As measured, Lu2Ge2O7 (P41212) has a volume of 12.43 Å³/atom (diffraction). According to r2SCAN+rVV10, cubic lutetium pyrogermanate has an average volume per atom of 10.7 Å³/atom.
At the r2SCAN+rVV10 level, CdHgSTe [P3m1] (-1% (0001) biaxial strain) shows an E_strained − E_unstrained of 1.600 meV atom⁻¹ and a mean in-plane normal stress in the tension-positive convention of -0.783 GPa.
According to PBEsol, InGaAlN3 [Imm2] has an average volume per atom of 12.3 Å³/atom.
At the PBE level, Si3CGe2 [Imm2] shows a longest center-to-vertex distance in the Ge coordination polyhedron of 2.413 Å.
According to PBE, platinum digermanide [I4/mmm] has a ρ of 10.74 g/cm³, a mean nearest-neighbor separation of 2.629 Å, an a of 3.626 Å, a unit cell dimension c of 8.006 Å and a shortest Pt–X distance (X any atom) of 2.708 Å.
According to vdW-DF-cx, Ba2SrZr3O9 [P4/mmm] (remark: doubtful) has a harmonic average of the effective mass of holes over crystal directions of 1.259 mₑ.
According to PBE, GeSiS4 [I-4] (-1.5% [001] uniaxial strain) has a lowest optical-branch frequency at the BZ center (negative for an imaginary mode) of 99.77 cm^-1.
At the PET-OMat-S (machine-learned potential) level, LaCu3Sn2 [P6/mmm] shows a stiffness matrix element C44 of 31.59 GPa, a VRH Poisson's ratio of 0.344, an isotropic aggregate V_P of 3.774 km s⁻¹, a speed of sound (shear waves, polycrystal) of 1.840 km s⁻¹ and a Debye temperature (elastic) of 225.9 K.
At the r2SCAN level, antimony pentoxide [P2_1/c] (+1.6% (100) biaxial strain) shows an electron band mass of 0.24 mₑ.
According to PET-OMat-S (machine-learned potential), a two-dimensional structure of nickel oxide (uniaxially strained in-plane by -1.2%, normal to a shortest lattice vector) has an E_strained − E_unstrained of 0.768 meV atom⁻¹ and an in-plane uniaxial stress (+ tensile, − compressive) of -0.569 N/m.
When unstrained CoSi (P213) is measured, the bulk modulus is 207 GPa. At the SevenNet-0 (machine-learned potential) level, B20 CoSi [P213] (on the lattice of CoGe) shows a bulk modulus B of 49 GPa.
According to PBE, BaY2MnO5 [Immm] (+1.6% [100] uniaxial strain) has a net magnetization of 0.46 μ_B/atom.
At the HSE06@PBE level, a two-dimensional structure of Ga2TeSe shows a calculated E_g^dir of 1.842 eV.
At the LDA level, SnF2 [Fm-3m] shows a lowest optical-branch frequency at the BZ center (negative for an imaginary mode) of 38.33 cm^-1, a mean clamped-ion dielectric constant of 3.934, a long-wavelength index of refraction (isotropic average) of 1.984 and a n_e − n_o of 0.000.
At the PBEsol level, InAlN2 [P3m1] (+1.5% uniaxial strain along [0001]) shows an a of 3.292 Å, a unit cell dimension c of 5.524 Å, a ρ of 5.440 g/cm³, a mean nearest-neighbor separation of 1.960 Å, a minimum first-shell coordination distance d_min of In of 2.098 Å and a longest center-to-vertex distance in the In coordination polyhedron of 2.188 Å.
At the PBE level, VFe2Co [P4/mmm] (+1.5% [100] uniaxial strain) (remark: doubtful) shows a density of states N(E) averaged over approximately E_F ± 0.2 eV of 0.995 states/eV per atom, a ⟨v_F⟩ of 2.245 10⁵ m/s, a spin polarization near the Fermi level of -62.32 % and a largest local magnetic moment (spin contribution) of 1.873 μ_B.